DFT results

Formula, Symmetry, Theory, Remark, Result, experiment
SnF4, "I4/mmm, No. 139", optB86b-vdW, -, lattice constant a 4.117 Å; lattice constant c 7.904 Å, "a = 4.05, c = 7.93 Å (tetragonal)"
monoclinic CsH2PO4, "P21/m, No. 11", MS2, -, longitudinal speed of sound 3.33 km/s; transverse speed of sound 1.77 km/s; Debye temperature 228 K, -
O3-VLiO2, -, PBE+D3, -, spin moment of V 1.15 μB, -
cubic MnKCs2F6, -, RPBE, -, energy of formation -2.6 eV/atom, -
MoSi2-type Al2Os, -, BLYP, -, volume 15 Å³/atom, -
α-KHF2, -, revPBE+D3, the highest of several in any direction, LO phonon at Γ 1718 cm⁻¹, -
AlB2-type CrB2, -, optB86b-vdW, -, spin moment of Cr 1.17 μB, "ordered moment 0.5 μB (hexagonal C32 (AlB2-type), single crystal, for Cr, neutron scattering)"
Li3BO3, P21/c, B3LYP, -, energy of formation -2.5 eV/atom, -
MgEu9B20O41S2, "P63/m, No. 176", DFT (r2SCAN), -, cohesive energy 6.53 eV per atom, -
spinel-type K2ZnC4N4, -, vdW-DF-cx, -, volume 22 Å³/atom, volume 22.41 Å³/atom (diffraction)
ferroelectric NbLiO3, -, PBE0, -, computed band gap 5.9 eV, optical gap 3.91 eV (UV absorption edge at an absorption coefficient of 20 cm-1)
BaSO4, Pnma, DFT (r2SCAN), -, bulk modulus 59 GPa, "bulk modulus 54.5 GPa (barite, isotropic polycrystal average)"
zincblende CuCl, -, vdW-DF2, -, elastic constant C33 45.8 GPa; elastic constant C44 11.1 GPa; elastic constant C66 11.1 GPa, C44 14.5 GPa (cubic)
orthorhombic CoP, -, PBE+U, -, isotropic shear modulus 106 GPa; isotropic Young's modulus 267 GPa; isotropic Poisson's ratio 0.260; elastic constant C11 349 GPa; elastic constant C12 117 GPa; elastic constant C13 105 GPa, -
normal spinel Fe2ZnO4, -, DFT (PBE), in its own antiferromagnetic order, net moment 0.0 μB/atom, -
scheelite WSrO4, "I41/a, No. 88", DFT (r2SCAN), -, cohesive energy 6.41 eV per atom, -
zincblende AlP, -, optB86b-vdW, without LO-TO splitting, top optical phonon 432 cm-1, zone-centre TO phonon 54.5 meV (zincblende)
GdAlO3 perovskite, Pnma, r2SCANh, in its own antiferromagnetic order, net moment 0.0 μB/atom, -
Na2B8O13, "P21/c, No. 14", rVV10, -, volume 10 Å³/atom, volume 10.60 Å³/atom (diffraction)
cubic TiC, -, SCAN, -, bulk modulus 267 GPa, "bulk modulus 242 GPa (cubic, polycrystal, 293 K)"
GdNi, Cmcm, r2SCAN0, in its own antiferromagnetic order, net moment 0.0 μB/atom, saturation moment per atom 3.7 μB (bulk magnetization)
Ti3GeC2, P63/mmc, optB88-vdW, -, elastic constant C33 327 GPa; elastic constant C44 130 GPa; elastic constant C66 130 GPa, -
chalcopyrite CdGeAs2, -, B3LYP, -, volume 27 Å³/atom, -
spinel Cr2ZnS4, -, DFT-LDA, without LO-TO splitting, top optical phonon 405 cm-1, -
tugarinovite (MoO2), -, LAK, -, energy of formation -2.2 eV/atom, formation enthalpy -139.5 kcal/mol (298 K)
ZrSiS, P4/nmm, LAK, without LO-TO splitting, top optical phonon 344 cm-1, "highest zone-centre phonon 347 cm⁻¹ (tetragonal PbFCl-type, single crystal, 300 K, Raman spectroscopy)"
n = 2 Ruddlesden–Popper Ti2Sr3O7, -, optB86b-vdW, -, volume 13 Å³/atom, volume 12.92 Å³/atom (diffraction)
beta-Nb3Br8, -, r2SCAN+D4, -, lattice constant a 7.107 Å; lattice constant c 39.662 Å, "a = 7.08, c = 38.975 Å (β)"
Heusler SnTiPd2, "Fm-3m, No. 225", rVV10, -, volume 17 Å³/atom, -
filled skutterudite CeFe4P12, Im-3, revPBE+D3, -, volume 13 Å³/atom, -
Ti2Ga, P63/mmc, revPBE, -, lattice constant a 4.558 Å; lattice constant c 5.514 Å, a = 4.514 Å (B8_2 (Ni2In type))
marcasite-type RuAs2, Pnnm, DFT (r2SCAN), -, energy of formation -0.5 eV/atom, -